First-principles data

## Be16BC7 (R-3m)
r2SCAN results
ΔE_f: -0.23 eV per atom

## Mg2HfZr3N6 (P6_3/mmc)
r2SCAN results
ΔE_f: -1.75 eV per atom

## B2AsP (I-42d)
r2SCAN results
ΔE_f: -0.29 eV per atom

## Mo3Si2 (P4/mbm)
r2SCAN results
ΔE_f: -0.26 eV per atom

## Ta3Re (P4/mmm)
r2SCAN results
ΔE_f: -0.29 eV per atom

## CsMg5ZnAl5Te14 (P1)
r2SCAN results
ΔE_f: -0.83 eV per atom

## La5PdSe4 (I4/mmm)
r2SCAN+rVV10 results
ΔE_f: -1.95 eV per atom

## ordered Ta0.5Nb0.5As (Imm2)
r2SCAN+rVV10 results
ΔE_f: -0.75 eV per atom

## Si17C18 (R3)
r2SCAN results
ΔE_f: -0.24 eV per atom

## Al2SiSe (I-42d)
r2SCAN+rVV10 results
ΔE_f: -0.35 eV per atom

## KNaSb2O6 (R-3)
r2SCAN results
ΔE_f: -1.78 eV per atom

## ordered Sr0.5Ca0.5S (R-3m)
HSE06 results
ΔE_f: -2.32 eV per atom

## RuAl3 (P4_2/mnm)
r2SCAN results
ΔE_f: -0.52 eV per atom

## ScNb3Tc2Ru2H (P4/mmm)
r2SCAN results
ΔE_f: -0.47 eV per atom

## Tl2Sb2O(PO4)2 (P2_1)
r2SCAN results
ΔE_f: -1.81 eV per atom

## LaYIn2Bi2Sb2 (Pm)
r2SCAN+rVV10 results
ΔE_f: -0.70 eV per atom

## MnGaSi (I4/mmm)
r2SCAN results
ΔE_f: -0.11 eV per atom

## LaRu2IrB2 (Cmmm)
r2SCAN results
ΔE_f: -0.57 eV per atom

## Cu9Al3Ge (P-43m)
PBEsol results
ΔE_f: -0.16 eV per atom

## SrBiFeTiO6 (Pc)
r2SCAN+U results
ΔE_f: -2.47 eV per atom

## Sc2Zr3N4 (P-3m1)
r2SCAN results
ΔE_f: -1.85 eV per atom

## fluorite-type platinum dialuminide (Fm-3m)
r2SCAN results
ΔE_f: -0.97 eV per atom
experimental value: formation enthalpy -252 kJ/mol (quoted from the de Boer and Pretorius compilations)

## AlSiCN (Pmn2_1)
r2SCAN+rVV10 results
ΔE_f: -0.94 eV per atom

## SrAg2SiTe4 (I-42m)
r2SCAN+rVV10 results
ΔE_f: -0.55 eV per atom